Computed values

We ran r2SCAN+D4 on LiCl [F-43m] and found that its volume is 20.1 Å³/atom. As measured, LiCl (Fm-3m) has a volume of 17.00 Å³/atom (diffraction).
When GaInP$_{2}$ [P3m1, trigonal] is calculated with GFN1-xTB (tight binding), the volume is 24.1 Å³/atom.
When gallium nitride (GaN) ((0001) in-plane biaxial strain of -1.5%) is calculated with GFN1-xTB (tight binding), the volume is 12.7 Å³/atom. In the lab, unstrained GaN (P63mc) shows a volume of 11.52 Å³/atom (diffraction).
When zinc-blende ZnS [F-43m] is calculated with Stillinger-Weber (force field), the volume is 19.7 Å³/atom. In experiments on it, the volume is 19.09 Å³/atom (diffraction).
We ran PBE+D3(BJ) on SnZrS$_{2}$Se$_{2}$ [P$\bar{3}$m1, trigonal] and found that its volume is 23.7 Å³/atom.
We ran DFT-PBE on MoW$_{3}$Ge$_{3}$Si$_{5}$ [Cm, monoclinic] ([001] axis strained uniaxially by -1.6%) and found that its volume is 14.2 Å³/atom.
When GeBiSbS$_{4}$ [I$\bar{4}$m2, tetragonal] is calculated with DFT-PBE, the volume is 24.4 Å³/atom.
When tetragonal thallium indium ditelluride [I4/mcm, tetragonal] is calculated with DFT (LDA), the volume is 30.3 Å³/atom. Experiment gives TlInTe2 (I4/mcm) a volume of 32.38 Å³/atom (diffraction).
We ran SevenNet-l3i5 (machine-learned potential) on zinc metasilicate (ZnSiO$_{3}$) [Pmn2$_{1}$, orthorhombic] and found that its volume is 14.2 Å³/atom. As measured, ZnSiO3 (C2/c) has a volume of 11.05 Å³/atom (diffraction).
When gallium antimonide (GaSb) ([111] axis strained uniaxially by -3%) is calculated with rev-vdW-DF2, the volume is 29.7 Å³/atom.
We ran MACE-MPA-0 (machine-learned potential) on Au4Ag5Sn3 [P3m1] and found that its volume is 19.8 Å³/atom.
We ran PET-OMAD-S (machine-learned potential) on Ga$_{3}$NPAs [Imm2, orthorhombic] and found that its volume is 17.6 Å³/atom.
We ran DFT-PBE on Nb$_{3}$TaO$_{8}$ [C2/m, monoclinic] and found that its volume is 12.0 Å³/atom.
We ran PET-OMat-S (machine-learned potential) on Hf$_{5}$SnN$_{8}$ [F$\bar{4}$3m, cubic] and found that its volume is 13.4 Å³/atom.
When Mn$_{3}$CaLi$_{2}$O$_{8}$ [R$\bar{3}$m, rhombohedral] is calculated with DFT-r2SCAN, the volume is 11.3 Å³/atom.
We ran SevenNet-0 (machine-learned potential) on Nb$_{2}$TeC [Imm2, orthorhombic] (remark: doubtful: it relaxed to a cell whose proportions differ from the given one's by over 8%) and found that its volume is 16.9 Å³/atom.